compound, symmetry, system, theory, remark, result, experimental value
AlMn₃C, "Pm-3m, no. 221", "-2.4% [110] uniaxial strain, lateral dimensions fixed", PBE, -, DOS near E_F (about ±0.2 eV) 0.738 states/eV per atom; spin polarisation near the Fermi level -40.93 %; largest on-site spin moment 1.322 μ_B; uniaxial stress σ (positive in tension) -10.19 GPa, "unstrained AlMn3C (perovskite type, Pm-3m): ordered moment = 1.25 μB (for Mn)"
InScAl₂N₄, "P2/m, no. 10", uniaxial [001] strain of +1.6%, SevenNet-l3i5+D3(BJ) (machine-learned potential), -, strain energy 2.712 meV per atom; uniaxial stress σ (positive in tension) 5.374 GPa, -
GeAs₂S₂Te₂, "I-4m2, no. 119", -, HSE06, -, calculated VBM–CBM gap 0.0 eV, -
Ni₆Pt₃Fe₂Mn, "Pmm2, no. 25", "ε_biax = +3.6% in the (100) plane, all other strains zero", AM05, -, DOS near E_F (about ±0.4 eV) 0.877 states/eV per atom; spin polarisation near the Fermi level -39.25 %; largest on-site spin moment 3.538 μ_B, -
SnNbTe₄, "P3m1, no. 156", -, rVV10, -, volume per atom 31 Å^3/atom, -
SrRuO3, I4/mcm, +3% uniaxial strain along [110], PBE, -, DOS near E_F (about ±0.2 eV) 0.493 states/eV per atom; spin polarisation near the Fermi level -31.05 %; largest on-site spin moment 1.280 μ_B; strain energy 7.305 meV per atom; uniaxial stress σ (positive in tension) 6.078 GPa, "unstrained SrRuO3 (Pnma): ordered moment = 1.4 μB (for Ru, neutron powder diffraction)"
Cd₂CaAs₂, "P-3m1, no. 164", under biaxial strain of -1.5% in the (0001) plane, MACE-MPA-0 (machine-learned potential), -, strain energy 4.063 meV per atom; mean biaxial stress (tension positive) -1.776 GPa, -
ordered Ga₀.₄Al₀.₆As, "I-4m2, no. 119", under biaxial strain of +1.6% in the (001) plane, AM05, -, effective mass of electrons 0.06 m_0, -
ordered MoSe₀.₅Te₁.₅, "P3m1, no. 156", "+1.6% [0001] uniaxial strain, lateral dimensions fixed", GW (G0W0@PBEsol), -, calculated smallest direct gap 1.135 eV, -
SrCd2Ge2, I4/mmm, -, optB88-vdW, -, volume per atom 25 Å^3/atom, volume = 24.18 Å³/atom (diffraction)
Zn₂MgS₃, "P3m1, no. 156", under biaxial strain of +2% in the (0001) plane, PBE0, -, calculated smallest direct gap 4.254 eV, -
Co₉MoTaTi, "P4mm, no. 99", -, MACE-MPA-0 (machine-learned potential), -, G_Hill 112.5 GPa; Hill-averaged Young's modulus 287.5 GPa; elastic modulus C11 323.2 GPa; elastic modulus C12 167.1 GPa; elastic modulus C13 162.1 GPa; elastic modulus C33 310.5 GPa, -
rock salt magnesium oxide, -, -, PBE+D3, -, volume per atom 9 Å^3/atom, "volume = 9.34 Å³/atom (300 K, diffraction)"
ordered Mg₀.₅Hg₀.₅I₂, "P-4m2, no. 115", under biaxial strain of +1.5% in the (001) plane, r²SCAN+D3(BJ), -, calculated smallest direct gap 2.155 eV, -
ordered Ta₀.₄Nb₀.₆P, "C2/m, no. 12", -, r2SCAN, -, volume per atom 16 Å^3/atom, -
cesium silver bismuth chloride double perovskite, "Fm-3m, no. 225", under biaxial strain of -2.4% in the (111) plane, LDA, -, volume per atom 29 Å^3/atom, "unstrained Cs2AgBiCl6 (Fm-3m): volume = 31.43 Å³/atom (293 K, diffraction)"
Ti₃SnSe₈, "P-4, no. 81", -, GFN1-xTB (tight binding), doubtful: it relaxed to a cell whose proportions differ from the given one's by over 8%, volume per atom 24 Å^3/atom, -
Ce2YScO6, P3m1, +1.5% shear strain between [0001] and [1-100], PBEsol, -, largest on-site spin moment 0.888 μ_B; strain energy 0.668 meV per atom; shear stress component 1.071 GPa, -
B2 W₀.₅Mo₀.₅, "Pm-3m, no. 221", -, PBEsol, -, DOS near E_F (about ±0.2 eV) 0.517 states/eV per atom; average Fermi velocity 6.422 10⁵ m/s, -
TcLiAgCl₆, "R3, no. 146", -, r²SCAN+SOC, -, DOS near E_F (about ±0.2 eV) 1.124 states/eV per atom, -
InGaAlP3, Cm, "+1.6% biaxial strain in the (100) plane, other dimensions held", PBEsol, -, hole conductivity effective mass (directional harmonic mean) 0.237 m_0; strain energy 6.201 meV per atom; mean biaxial stress (tension positive) 2.836 GPa, -
water (H₂O), "I4₁/amd, no. 141", -, r²SCAN+D3(BJ), -, calculated VBM–CBM gap 6.3 eV, "H2O (ice, P63/mmc): optical gap = 7.4 eV (ultraviolet absorption edge)"
ordered Sn₀.₅Ge₀.₅, "P6₃mc, no. 186", -, r2SCAN, -, volume per atom 29 Å^3/atom, -
Sc2SeTe2, -, "sheet, +2.4% uniaxial strain in its plane, at right angles to a shortest lattice vector", PBEsol, -, ionisation energy 5.3 eV, -
strontium metaantimonate (SrSb₂O₆), "P-31m, no. 162", cell parameters taken from SrBi₂O₆, PBE, -, calculated smallest direct gap 2.147 eV, -
C, -, "sheet, +1% uniaxial strain in its plane, at right angles to a shortest lattice vector", PBE, "doubtful: the k-mesh, or the interpolation on it, may be too coarse", "strain energy 2.266 meV per atom; in-plane uniaxial stress (+ tensile, − compressive) 3.078 N/m", -
IrVNbHfO₈, "Pmmm, no. 47", -, r2SCAN, -, calculated VBM–CBM gap 0.0 eV, -
ZrCs₂Br₃I₃, "R3m, no. 160", under biaxial strain of +1% in the (0001) plane, HSE06@PBE, -, calculated VBM–CBM gap 3.3 eV, -
In2AlP2As, P3m1, -, PBE, without LO-TO splitting, highest-frequency Γ mode without LO–TO splitting 363 cm-1, -
iron(II) iodide (FeI₂), -, "nanosheet, ε_biax = -2.4% in plane", PW91, -, E_vac − E_F 4.9 eV, -
WHfO₅, "I4mm, no. 107", -, HSEsol, -, calculated smallest direct gap 2.886 eV, -
WTi3O8, P2/m, -, PET-OMat-S (machine-learned potential), -, volume per atom 11 Å^3/atom, -